Simulation summary

WMo$_{3}$N$_{4}$ in #164, C substituting for N ($\mathrm{C_{N}}$) (next to 3 Mo and 3 W), on 1 of 16 sublattice sites
functional: LDA
density of states N(E) averaged over approximately E$_{F}$ ± 0.4 eV: 0.379 states/eV per atom

Zn2SSe in P-4m2
functional: PBE
calculated maximum bandgap in the neighbourhood of the Fermi energy: 1.473 eV
calculated HOMO-LUMO energy gap ΔE$_{HL}$: 1.473 eV

Gd$_{8}$O$_{8}$Se$_{3}$S in #164
functional: SevenNet-l3i5 (machine-learned potential)
bulk modulus K: 103 GPa

LuGa3 in Pm-3m, (111) surface, 7.2 Å film
functional: r2SCAN
mean nearest-neighbor separation: 2.854 angstrom
slab thickness between the outermost nuclei: 5.029 angstrom
shortest interatomic distance d$_{min}$: 2.788 angstrom

MgPb in #166, (11$\bar{2}$0) surface plane, 8.9 Å thick
functional: PBEsol
E$_{vac}$ − E$_{F}$: 3.7 eV

BaCaTi$_{2}$O$_{6}$ in #123
functional: PBE0
remark: doubtful: it includes the strain energy of another functional's geometry
mixing enthalpy with respect to Pm$\bar{3}$m BaTiO$_{3}$ and Pm$\bar{3}$m CaTiO$_{3}$: 12.29 meV/atom

TiIrO$_{4}$ in #65, N substituting for O ($\mathrm{N_{O}}$) (next to 2 Ir and 1 Ti), N doping level: 3.12%
functional: r2SCAN
density of states N(E) averaged over approximately E$_{F}$ ± 0.4 eV: 0.344 states/eV per atom

Li$_{2}$SrGeS$_{4}$ in #121
functional: PBEsol
cell parameter a: 6.524 angstrom
c: 7.671 angstrom
density: 3.075 g cm⁻³
mean nearest-neighbor separation: 2.381 angstrom
average nearest-neighbor distance around Li (CN = 4): 2.445 angstrom
measured: a = 6.542, c = 7.751 Å (293 K, diffraction), density = 3.027 g/cm³ (tetragonal, X-ray density)

Sn$_{2}$Si$_{3}$Ge$_{5}$ in #8, neutral Ge-on-Si antisite ($\mathrm{Ge_{Si}}$) (site 1 of 2), 30-atom host supercell
functional: r2SCAN
mean outward NN displacement Δr around the defect: 0.045 angstrom
largest host-atom relaxation distance: 0.046 angstrom

ZrGeO$_{4}$ in #119
functional: HSEsol
calculated smallest valence-to-conduction band gap at the same k-point: 4.817 eV

ordered HfS0.5Se0.5Te in Cm, monoclinic, phosphorus-for-sulfur substitution (PS) (site 2 of 2), substitution level 1/4
functional: LDA
density of states N(E) averaged over approximately E$_{F}$ ± 0.4 eV: 0.237 states/eV per atom

MnAl$_{2}$Te$_{4}$ in #121, Pb substituting for Al ($\mathrm{Pb_{Al}}$), on 1 of 8 sublattice sites
functional: HSE06
remark: doubtful
largest atomic spin magnetic moment: 4.445 μB